HSE06@PBE predicts that ferroelectric LiNbO3 (R3c) has a calculated largest spacing between adjacent energy levels near the Fermi level of 5.467 eV and a calculated gap between the highest occupied and lowest unoccupied levels of 5.467 eV. In experiments on it, the optical gap is 3.8 eV (single crystal, approximate, absorption edge at 330 nm). GFN1-xTB (tight binding) gives $\mathrm{Si_{C}}$ in cubic diamond (C) (1 out of 32) a calculated largest spacing between adjacent energy levels near the Fermi level of 5.722 eV and a calculated gap between the highest occupied and lowest unoccupied levels of 5.722 eV. Experiment gives undoped C (diamond, Fd-3m) a band gap of 5.5 eV (bulk). HSE06@PBE gives GaAlO$_3$ (R32) a calculated largest spacing between adjacent energy levels near the Fermi level of 5.849 eV and a calculated gap between the highest occupied and lowest unoccupied levels of 5.849 eV. Experiment gives GaAlO3 (alloy, R-3c) a band gap of 6.45 eV (film, XPS energy-loss onset). HSE06+D3(BJ) predicts that $\mathrm{Te_{I}}$ in SnRbCsI$_6$ (F$\bar{4}$3m) (x_Te = 16.7%) (remark: doubtful: the moment doesn't fit the electron count, so bands are partly filled on this k-mesh) has a calculated largest spacing between adjacent energy levels near the Fermi level of 1.824 eV, a calculated gap between the highest occupied and lowest unoccupied levels of 0.000 eV, a total magnetization of the cell of 1.25 μB and a maximum local spin moment of 0.599 μB. PBE0 gives $\mathrm{Cl_{S}}$ (next to 3 Ti) in SnTiS$_4$ (P$\bar{3}$m1) (1 out of 16) a calculated largest spacing between adjacent energy levels near the Fermi level of 0.997 eV and a calculated gap between the highest occupied and lowest unoccupied levels of 0.000 eV. LDA predicts that P substituting for O (next to 4 Y) in LaYO3 (P-3m1) (1 in 18) has a calculated largest spacing between adjacent energy levels near the Fermi level of 2.434 eV and a calculated gap between the highest occupied and lowest unoccupied levels of 0.000 eV. PBE0 predicts that Li2TaNbO6 (R3) has a calculated largest spacing between adjacent energy levels near the Fermi level of 5.681 eV and a calculated gap between the highest occupied and lowest unoccupied levels of 5.681 eV. HSE06+D3(BJ) predicts that neutral $\mathrm{Vac_{O}}$ (2-fold site) in monoclinic KO$_3$Cl (40-site supercell) has a calculated largest spacing between adjacent energy levels near the Fermi level of 5.371 eV and a calculated gap between the highest occupied and lowest unoccupied levels of 5.371 eV. Experimentally, undoped KO3Cl (P21/m) has a band gap of 8.0 eV (reflection and photoemission yield spectra). PBEsol gives $\mathrm{B_{Ga}}$ in AlGaN$_2$ (P3m1) (1 out of 9) a calculated largest spacing between adjacent energy levels near the Fermi level of 2.831 eV and a calculated gap between the highest occupied and lowest unoccupied levels of 2.831 eV. PBEsol gives $\mathrm{Fe_{Ti}}$ (site 1 of 2) in Ti$_2$SrBaO$_6$ (Pmm2) (1 out of 8) (remark: doubtful: the cell isn't fully relaxed) a calculated largest spacing between adjacent energy levels near the Fermi level of 0.547 eV and a calculated gap between the highest occupied and lowest unoccupied levels of 0.000 eV. In the lab, Ba0.5Sr0.5TiO3 (alloy, Pm-3m) shows an optical gap of 3.2 eV (film, spin-coated at 8000 rpm on Si, annealed at 850 C, Tauc plot from reflectance). r2SCAN0 predicts that rubidium incorporated on the potassium sublattice (6-fold site) in monoclinic K3GaO3 (#12) (1 in 12) has a calculated largest spacing between adjacent energy levels near the Fermi level of 5.400 eV and a calculated gap between the highest occupied and lowest unoccupied levels of 5.400 eV. PBE0@PBE predicts that Cd$_4$SeTe$_3$ (P3m1) has a calculated largest spacing between adjacent energy levels near the Fermi level of 1.806 eV and a calculated gap between the highest occupied and lowest unoccupied levels of 1.806 eV. PBE0 predicts that $\mathrm{Zn_{In}}$ in InGaO$_3$ (R32) (1 out of 8) (remark: doubtful: the k-mesh, or the interpolation on it, may be too coarse) has a calculated largest spacing between adjacent energy levels near the Fermi level of 2.989 eV and a calculated gap between the highest occupied and lowest unoccupied levels of 0.000 eV. When undoped InGaO3 (β-Ga2O3 type, C2/m) is measured, the band gap is 3.3 eV (approximate). LDA predicts that P substituting for Te (next to 3 Sc) in Sc2Ge2Te5 (P-3m1) (1 in 20) has a calculated largest spacing between adjacent energy levels near the Fermi level of 0.578 eV and a calculated gap between the highest occupied and lowest unoccupied levels of 0.000 eV. PBE+D3 predicts that Ge3Si3N8 (C2) has a calculated largest spacing between adjacent energy levels near the Fermi level of 3.041 eV and a calculated gap between the highest occupied and lowest unoccupied levels of 3.041 eV. PBEsol predicts that SnHf$_2$SiO$_8$ (I$\bar{4}$m2) has a calculated largest spacing between adjacent energy levels near the Fermi level of 3.478 eV and a calculated gap between the highest occupied and lowest unoccupied levels of 3.478 eV. PBE0 gives YScSi2O7 (C2) a calculated largest spacing between adjacent energy levels near the Fermi level of 7.454 eV and a calculated gap between the highest occupied and lowest unoccupied levels of 7.454 eV. PBEsol gives GaAl2As3 (Imm2) a calculated largest spacing between adjacent energy levels near the Fermi level of 1.347 eV and a calculated gap between the highest occupied and lowest unoccupied levels of 1.347 eV. PBEsol predicts that $\mathrm{I_{Cl}}$ in TlCl (Fm$\bar{3}$m) (1 out of 16) has a calculated largest spacing between adjacent energy levels near the Fermi level of 2.250 eV and a calculated gap between the highest occupied and lowest unoccupied levels of 2.250 eV. In the lab, undoped TlCl (Pm-3m) shows a band gap of 3.2 eV (single crystal, luminescence excitation spectra). PBE predicts that $\mathrm{In_{Si}}$ (site 1 of 2) in SnHfSi$_2$O$_8$ (I$\bar{4}$m2) (1 out of 6) has a calculated largest spacing between adjacent energy levels near the Fermi level of 2.482 eV and a calculated gap between the highest occupied and lowest unoccupied levels of 0.000 eV. PBE predicts that $\mathrm{Cl_{S}}$ (site 2 of 4) in SnHfS$_4$ (P3m1) (1 out of 16) has a calculated largest spacing between adjacent energy levels near the Fermi level of 1.006 eV and a calculated gap between the highest occupied and lowest unoccupied levels of 0.000 eV. r2SCAN+D3(BJ) gives neutral $\mathrm{Vac_{Mo}}$ (next to 2 S and 4 Se) in Mo$_2$SSe$_3$ (Imm2) (24-site supercell) a calculated largest spacing between adjacent energy levels near the Fermi level of 0.381 eV and a calculated gap between the highest occupied and lowest unoccupied levels of 0.000 eV. PBE gives neutral $\mathrm{Vac_{O}}$ (next to 1 Sb and 1 Ta) in TaK$_3$Sb$_2$O$_9$ (P$\bar{3}$m1) (30-site supercell) a calculated largest spacing between adjacent energy levels near the Fermi level of 0.676 eV and a calculated gap between the highest occupied and lowest unoccupied levels of 0.676 eV. PBEsol predicts that Sr3Mg5AlSb6 (C2/m) (far pair) has a calculated largest spacing between adjacent energy levels near the Fermi level of 0.600 eV and a calculated gap between the highest occupied and lowest unoccupied levels of 0.000 eV.